Calculated properties

r2SCAN gives Sr3IrC3P2N (Pm) (remark: doubtful: the gap is so narrow that the bands may be inverted) a mean electron mass of 1.98 electron masses. r2SCAN predicts that ordered Mg0.5Cd0.5S (P3m1) (under biaxial strain of +2% in the (10-10) plane, other dimensions fixed) has a mean electron mass of 0.22 electron masses. r2SCAN predicts that monoclinic Ga2S3 (Cc) ((001)-plane biaxial strain: +1.2%) has a mean electron mass of 0.29 electron masses. r2SCAN predicts that NbCs3O4 (Imm2) ((001)-plane biaxial strain: -0.75%) has a mean electron mass of 0.55 electron masses. r2SCAN predicts that Pb2RaP2 (P-3m1) (remark: doubtful) has a mean electron mass of 0.44 electron masses. r2SCAN gives NaIn2GaI4 (P2/m) a mean electron mass of 0.29 electron masses. PBEsol predicts that ordered Si1.5Ge0.5C (Cmc21) (uniaxial [100] strain of +1%) has a mean electron mass of 0.31 electron masses. GLLB-SC gives AgNCO (Cmcm) (P = 8 GPa) a mean electron mass of 0.58 electron masses. mBJ predicts that HgZnCdMgTe4 (Pmm2) (uniaxial [010] strain of +2%) has a mean electron mass of 0.15 electron masses. TASK gives CuBSSe (Cc) a mean electron mass of 0.41 electron masses. mBEEF predicts that CaWS4 (P2/c) has a mean electron mass of 1.31 electron masses. MS-PBEl gives La2LiO3H (Immm) (sheared by +1.5% between the [100] and [010] axes) a mean electron mass of 0.66 electron masses. HSE06 gives double perovskite TaLa2LiO6 (P = 12 GPa) (remark: doubtful) a mean electron mass of 0.98 electron masses. HSE03 gives C5H5NO3S (P21/c) a mean electron mass of 2.19 electron masses. r2SCAN gives TiBi2CaO6 (R3) (P = 8 GPa) (remark: doubtful) a mean electron mass of 1.32 electron masses. HSE06 gives InCd2LiTe4 (I-42m) a mean electron mass of 0.16 electron masses. rVV10 predicts that C6H8N10O10 (P-1) (P = 6 GPa) has a mean electron mass of 4.75 electron masses. PBEsol predicts that V2CaBaO7 (C2) (remark: doubtful) has a mean electron mass of 3.00 electron masses. MVS predicts that C18H12N4 (P-1) (P = 1 GPa) has a mean electron mass of 1.20 electron masses. LDA predicts that Na2CsAs (Fm-3m) has a mean electron mass of 0.08 electron masses. When unstrained Bi2O2Se (I4/mmm) is measured, the electron mass is 0.13 m_e (in the basal plane, Shubnikov-de Haas oscillations). LDA predicts that Bi2O2Se (I4/mmm) (uniaxial [100] strain of -0.75%) (remark: doubtful: the gap is so narrow that the bands may be inverted) has a mean electron mass of 0.15 electron masses. GLLB-SC gives C8H12 (C2/c) a mean electron mass of 1.74 electron masses. PBEsol gives LaMgPS (R-3m) a mean electron mass of 0.41 electron masses. rev-vdW-DF2 gives C2H3AgClN (P21/m) (P = 1.5 GPa) a mean electron mass of 1.63 electron masses. HSE06 gives zinc-blende BeSe (F-43m) a mean electron mass of 0.33 electron masses. LDA predicts that TiZnCu2S2Se2 (Fmm2) has a mean electron mass of 1.07 electron masses. HSE06 predicts that Bi2SrO6 (P-31m) (P = 2.5 GPa) has a mean electron mass of 0.40 electron masses. TASK gives As4GeS8 (F-43m) (at 4.5 GPa) a mean electron mass of 0.34 electron masses. r2SCAN predicts that Sb7O5F11 (C2) (P = 7.5 GPa) has a mean electron mass of 1.08 electron masses. rev-vdW-DF2 gives PS3F (Pc) a mean electron mass of 1.42 electron masses. HSE06 predicts that AlPS2Se2 (P1) has a mean electron mass of 0.78 electron masses. r2SCAN gives AgSc5S8 (F-43m) a mean electron mass of 0.66 electron masses.